Computed values

Fe₂PtNi₉ (#123) (+1% isotropic strain within the (001) plane) was studied in vdW-DF-C09, where its density of states within about 0.4 eV of the Fermi level equals 1.066 states/eV per atom, its spin polarisation near the Fermi level equals -49.58 % and its largest spin moment on one atom equals 2.735 μB.

Within PBE, Mo2Ir2NiSi4 (P3m1) (remark: doubtful: it includes the strain energy of another functional's geometry) is found to have a formation energy of -0.2 eV per atom.

cubic SrVO3 (Pm-3m) (spins ferromagnetic) was studied in SCAN (remark: doubtful), where its magnetic moment equals 0.2 μB per atom.

Experiment gives LaTaO4 (Cmc21) a volume of 13.70 Å³/atom (diffraction). lanthanum tantalate (#65) was studied in r2SCAN, where its volume equals 15 Å³ per atom.